Calculated properties

DFT-HSE06 run on yttrium tantalum oxide (YTaO4) (Cmc21), fixed LaTaO4 cell finished: computed minimum direct band gap = 5.372 eV; vs experimental value: unstrained YTaO4 (C2/c): band gap 5.0 eV (transmittance)
DFT-HSE06 run on Pb3Sn2S2Se3 (R3m), -1.5% biaxial strain in the (11-20) plane finished: computed minimum direct band gap = 0.239 eV, strain-induced change in total energy = 2.827 meV per atom, mean in-plane normal stress in the tension-positive convention = -1.334 GPa
Hartree-Fock run on Bi2Si2O7 (C2/m), 6 GPa finished: computed minimum direct band gap = 10.52 eV
DFT-PBEsol run on ordered Ga0.25Al0.75As0.25Sb0.75 (R3m), uniaxially strained by -1.5% along [1-100] (remark: doubtful: the gap is so narrow that the bands may be crossed or inverted) finished: computed minimum direct band gap = 0.142 eV
LMBJ run on MgGa2SiN4 (I-42m), 6 GPa finished: computed minimum direct band gap = 4.470 eV
DFT-HSE06 run on lead zinc tin sulfide (Pb3ZnSn2S6) (C2/m) finished: computed minimum direct band gap = 0.855 eV
evGW@r2SCAN run on potassium mercury bismuth fluoride (KHgBiF6) (P-6) finished: computed minimum direct band gap = 6.910 eV
DFT-HSE06 run on GaAl2BP4 (Pmm2) finished: computed minimum direct band gap = 1.692 eV